Calculated properties

Within DFT-r2SCAN, intermetallic CaNiAl$_{4}$ in Cmcm is found to have an average volume per atom of 17 Å3/atom.
The (21$\bar{3}$1) facet of ordered Cs$_{0.25}$K$_{0.75}$ in P6$_{3}$/mmc was studied in r²SCAN+rVV10, where its work function equals 2.1 eV.
Within DFT-HSE06, Sr$_{2}$MgTeO$_{6}$ in C2/m is found to have a formation energy from the elements of -2.4 eV/atom.
Within DFT-r2SCAN, the zirconium germanide ZrGe$_{2}$ in Fddd is found to have a bulk modulus K of 119 GPa.
Sc2CuSi3 in Fmmm was studied in DFT-r2SCAN, where its mean E$_{vac}$ for a set of vacancies equals 1.40 eV.
Within r²SCAN+U, the radium vanadium oxide Ra$_{2}$V$_{3}$O$_{9}$ in Cc is found to have a maximum on-site magnetic moment of 0.71 μ_B, a μ$_{0M}$ of 0.00 T and an energy of the lowest non-ferromagnetic order relative to the ferromagnetic state of -3 meV per magnetic atom.
Within DFT-r2SCAN, intermetallic Ti$_{35}$W in P$\bar{6}$m2 is found to have a D$_{calc}$ of 4.98 g/cm³, an energy above the convex hull of competing phases of 48 meV atom⁻¹, a cohesive energy per atom of 4.74 eV/atom and an electronic DOS g(E$_{F}$) of 0.99 per eV per atom.
The (21-30) surface of Ta5Si3B in P63/mcm was studied in DFT-r2SCAN, where its work function equals 4.6 eV.
Within r²SCAN+rVV10, the tantalum niobium vanadium selenide TaNb$_{2}$VSe$_{8}$ in R3m is found to have a D$_{calc}$ of 6.62 g/cm³, an energy above the convex hull of competing phases of 19 meV atom⁻¹, a cohesive energy per atom of 4.98 eV/atom and an electronic DOS g(E$_{F}$) of 0.33 per eV per atom.
Within rev-vdW-DF2, the (20-21) surface of 1T-MoS2 in P-3m1 (remark: perhaps lowered by a distortion) is found to have a surface energy σ of 0.4 J/m².
The (010) facet of monoclinic NiWO$_{4}$ was studied in the study of adsorption in HSE06+D4 (starting from r²SCAN's structures), where its ΔE$_{ads}$(OH) at the HSE06-D4 level equals 1.976 eV.
Within HSE06+D3, scheelite-type BaWO4 in I41/a is found to have a calculated E$_{gap}$ of 6.4 eV.
The (101) facet of niobium tungsten silicide Nb$_{4}$WSi$_{3}$ in I4/mcm was studied in DFT-r2SCAN, where its surface energy σ equals 2.4 J/m².
matlockite-type NdOCl was studied in DFT-HSE06 (remark: 4f levels left out), where its calculated E$_{g}$ (direct) equals 5.99 eV. In experiments on NdOCl (P4/nmm), the band gap is 4.57 eV (nanostructure).
the rubidium neptunium oxide Rb$_{2}$NpO$_{4}$ in I4/mmm was studied in r²SCAN+U, where its bulk modulus K equals 58 GPa.
the yttrium hydride Y$_{3}$H$_{2}$ in P$\bar{3}$m1 was studied in r²SCAN+rVV10, where its average volume per atom equals 21 Å3/atom.